| Compound | Symmetry | Theory | Average volume per atom [Å³/atom] | measured |
|---|---|---|---|---|
| ordered Si0.5Ge0.25Sn0.25 | P-4m2 | vdW-DF-cx | 24.8 | - |
| hexagonal InN | - | DFT-r2SCAN | 15.6 | volume = 15.39 Å³/atom (diffraction) |